Calculated properties

Within r²SCAN with HSE06 band edges, lanthanum incorporated on the calcium sublattice (La_Ca) in anorthite (CaAl₂Si₂O₈) [P1̄, no. 2] (2i site at (0.19, 0.08, 0.08), under the growth conditions most favorable for the defect) (remark: further charges may be stable) is found to have a defect formation enthalpy with the Fermi energy at midgap of -0.76 eV. Within r2SCAN meta-GGA, the (001) surface of monoclinic Ge(SeO₃)₂ [P2₁/c, no. 14] (O termination above Se) is found to have a surface energy γ of 0.7 J/m^2. Within HSE06 hybrid DFT, a random alloy of CaV0.75Rh0.25O3 [Pnma] is found to have a theoretical energy band gap of 1.5 eV. The (101̄0) surface of hexagonal Sc₆FeSb₂ [P6̄2m, no. 189] (Sc termination above Sb) was studied in r2SCAN meta-GGA, where its surface energy γ equals 1.1 J/m^2. Within r2SCAN meta-GGA, LiV₂O₄ spinel is found to have an atomic volume of 10 Å³/atom. As measured, LiV2O4 (Fd-3m) has a volume of 10.00 Å³/atom (295 K, diffraction). Within HSE06 hybrid DFT, antisite gallium on the germanium sublattice (Ga_Ge) in monoclinic Na₂Ga₂GeO₆ [C2/m, no. 12] (remark: further charges may be stable) is found to have a (0/−) acceptor level above the valence band of 0.85 eV and a (0/−) acceptor level below the conduction band of 4.30 eV. The (10-10) surface of silver subfluoride (Ag2F) [P-3m1] (ending in half a plane of F over Ag) was studied in r2SCAN meta-GGA, where its tensile surface stress τ averaged over in-plane directions equals 0.8 N/m. Antisite tin on the tellurium sublattice (Sn_Te) in monoclinic Ba₅SnTe₆ [C2/m, no. 12] (4i site at (0.26, 0, 0.74), under the growth conditions most favorable for the defect) was studied in r²SCAN+rVV10 with HSE06 band edges (remark: further charges may be stable), where its defect formation enthalpy with the Fermi energy at midgap equals 2.96 eV. A dilute Ga solute in Ni4GeSi3 [P21/m] was studied in r2SCAN meta-GGA (remark: it replaces Ge), where its heat of solution ΔH_sol at the solubility limit equals -0.03 eV and its solute-induced volume change equals -0.7 Å³ per solute atom. W on Sb's site in Sr3Ga3SbSi2O14 [P321] was studied in r²SCAN with HSE06 band edges, where its photoluminescence linewidth at room temperature for recombination of a valence-band hole with the defect in charge state 0 equals 0.74 eV. Within r²SCAN with HSE06 band edges, cobalt incorporated on the scandium sublattice (Co_Sc) in orthorhombic CaSc₂S₄ [Pnma, no. 62] (crystallographic site 4c, frac. coords. [0.09, 0.25, 0.9]) is found to have an E_ZPL (electron capture, initial charge +1) of 2.08 eV, a Franck–Condon relaxation energy on electron trapping by the +1 charge state of 0.33 eV, a mean phonon energy ħω for electron capture at q = +1 of 36 meV, a lower bound on the Huang–Rhys factor S for electron capture in charge state +1 of 9.2, a classical barrier for nonradiative electron capture in the +1 charge state of 2.33 eV and an emission peak energy for radiative electron capture in charge state +1 of 1.75 eV. Within PBE0, B on Si's site next to Hf on Si's site in alpha-quartz SiO2 [P3221] (remark: the host may rearrange around B_Si–Hf_Si(+1)) is found to have a binding energy E_b for (B_Si–Hf_Si)⁺ formed from B_Si⁺ + Hf_Si⁰ (energy cost of separating the pair) of 0.53 eV.